First-principles data

Calculations on Pt4AgZn8 (Pmm2) with DFT-r2SCAN yield a N(E$_F$) with SOC of 0.24 per eV per atom.
With r2SCAN+rVV10, we obtain for Cs2S (P63/mmc) a hole effective mass in the ab plane of 0.93 mₑ and a hole effective mass along [001] of 4.2 mₑ.
With DFT-r2SCAN, we obtain for Y$_2$AuZn$_3$Al$_4$ (P-4m2) a CIELAB lightness of 79, an a* of -1, a CIE b* of 1 and a C*$_{ab}$ of 2.
Calculations on Ho$_3$Os$_4$Si$_{13}$ (Pm-3n) with DFT-r2SCAN yield a formation energy from the elements of -0.46 eV per atom.
With r2SCAN+rVV10, we obtain for Pb$_2$SnS$_3$ (Imm2) a formation energy from the elements of -0.59 eV per atom.
Calculations on ScRuZn$_2$ (I4/mmm) with DFT-r2SCAN yield a formation energy from the elements of -0.44 eV per atom.
Calculations on Co$_5$Ir$_3$ (C2/c) with DFT-r2SCAN yield an average Bader charge of Co of 0.31 e and an average Bader charge of Ir of -0.52 e.
With r2SCAN+rVV10, we obtain for K2C6O4Br2·2H2O (P21/c) a compression modulus of 24 GPa.
With DFT-r2SCAN, we obtain for Y2Al2Ge3 (C2/m) an avg. Im ε$_{inter}$ for λ from 800 to 2500 nm of 21.
With DFT-r2SCAN, we obtain for La$_2$PtAl$_6$ (P-3m1) a N(E$_F$) with SOC of 0.52 per eV per atom and a cohesive energy per atom with spin-orbit coupling (SOC) of 4.44 eV per atom.
Calculations on Zr$_4$GaSb (P4/mcc) with DFT-r2SCAN yield a formation energy from the elements of -0.60 eV per atom.
With GW (G0W0 from r2SCAN), we obtain for CsCl-type TlI (Pm-3m) a calculated minimum vertical gap between the valence and conduction bands of 3.21 eV, a quasiparticle weight at the valence band maximum of 0.78, a Z$_{CBM}$ of 0.81, a calculated electronic band gap E$_g$ with SOC included of 1.97 eV and a calculated minimum vertical band gap in the presence of SOC of 2.82 eV. Experimentally, TlI (Cmcm) has a band gap of 2.87 eV (single crystal, 2 K, polarised reflectance).
With DFT-r2SCAN, we obtain for Sc$_2$MgPt$_4$Zn (R-3m) a density of electronic states at ε$_F$ of 0.45 per eV per atom.
With DFT-r2SCAN, we obtain for CuPS$_3$ (C2/m) a m*$_{DOS}$ (electrons) of 1.0 mₑ, a N$_C$ (300 K) of 2.6e+19 per cm³, an energy distance from the lowest conduction band to the next of 1.04 eV, an effective mass of a hole (m*$_h$) of 2.0 mₑ, a density-of-states mass m$_d$* for holes of 3.2 mₑ and a N$_v$ at 300 K of 1.5e+20 per cm³.
With DFT-r2SCAN, we obtain for MnPd7Au4 (P-1) a formation energy from the elements of -0.20 eV per atom.
With DFT-r2SCAN, we obtain for Ti2Mn2RhIrGe2 (P-4m2) a ΔE$_{hull}$ of 152 meV/atom, an E$_{coh}$ per atom of 5.03 eV per atom, a density ρ of 10.16 g/cm3 and a DFT+SOC formation energy of -0.511 eV per atom.